Computed values

Q: What does PET-OMAD-S (machine-learned potential) give for a neutral N vacancy defect (next to 6 Zr) in HfZr2N3 [#164] (24-atom cell, μi = μi(pure element))?
A: The ΔEf is 3.13 eV.

Q: What does MACE-MPA-0 (machine-learned potential) give for a neutral H interstitial in CoNiAl2 [#123] (32-atom cell, μi = μi(pure element))?
A: The ΔEf is 0.53 eV.

Task: estimate the SevenNet-0 (machine-learned potential) result for MgCd2Zn3O6 [#157].
Answer: aggregate shear-wave velocity VS 2.430 km s⁻¹ and Debye temperature (elastic) 340.0 K

Q: What does PBE give for CsRbO6Cl2 [R3m]?
A: The compression modulus is 9 GPa.

Task: estimate the PBEsol result for a neutral Al-on-Ga antisite (site 2 of 4) in Ga2AlAs3 [P3m1] (36-atom cell, from the pure elements) (remark: doubtful: it includes the strain energy of another functional's geometry).
Answer: ΔEf -0.25 eV

Q: What does r²SCAN give for KH2PO3S [#8]?
A: The a is 6.492 Å, the length of lattice vector b is 6.291 Å and the unit-cell parameter c is 5.894 Å.
As measured, KH2PO3S (Cm) has a = 6.549, b = 6.317, c = 5.894 Å (293 K, X-ray diffraction, on the paper's own axes).

Q: What does PET-OMat-S (machine-learned potential) give for a freestanding sheet of Bi3Se4 [#166] (thickness 1 layer) (remark: doubtful: it includes the strain energy of another functional's geometry)?
A: The formation energy from the elements is -0.30 eV atom⁻¹.

Q: What does PBE give for substitutional Sn on the Al site in MgZnAl4O8 [#119] (1 out of 8)?
A: The a is 5.890 Å, the unit-cell parameter c is 8.306 Å, the mean distance between the dopant and its 6 nearest neighbours is 2.186 Å and the ΔV/V (per-atom volumes) is 5.574 %.

Task: estimate the PET-OMat-S (machine-learned potential) result for a neutral Zr vacancy in α-Zr [P63/mmc] (36-atom cell, from the pure elements).
Answer: ΔEf 2.28 eV
In the lab, Zr (β (bcc), Im-3m) shows a vacancy formation energy of 1.75 eV.

Task: estimate the PBEsol result for a freestanding sheet of HfZrS4.
Answer: computed bandgap 1.11 eV

Task: estimate the PBEsol result for Al2PAs [#160] (remark: without LO-TO splitting).
Answer: ω_max(Γ) 417 cm^-1

Task: estimate the PBEsol result for a neutral O vacancy defect in Ba2TiMnO6 [#225] (30-atom cell, μi = μi(pure element)) (remark: not the ground state).
Answer: ΔEf 3.49 eV

Q: What does PET-OMat-S (machine-learned potential) give for the (100) surface of Hf6CN5 [C2/m] (20.3 Å film)?
A: The γ_surf is 1.03 J/m^2.

Q: What does PBE+D3 give for InBiSb6Te12 [#6] (remark: doubtful)?
A: The VRH shear modulus G is 17.47 GPa, the VRH-averaged elastic modulus E is 44.12 GPa and the VRH Poisson's ratio is 0.262.

Q: What does PET-OMat-S (machine-learned potential) give for the (100) surface plane of SiSn [#44] (slab thickness 8.4 Å, H-passivated)?
A: The γ (relative to bulk and molecular H2) is 0.123 J/m^2.

Q: What does r²SCAN give for wurtzite aluminum arsenide?
A: The computed max. energy gap near EF is 2.138 eV and the computed HOMO-LUMO gap is 2.138 eV.
In the lab, AlAs (F-43m) shows a band gap of 2.2 eV (298 K).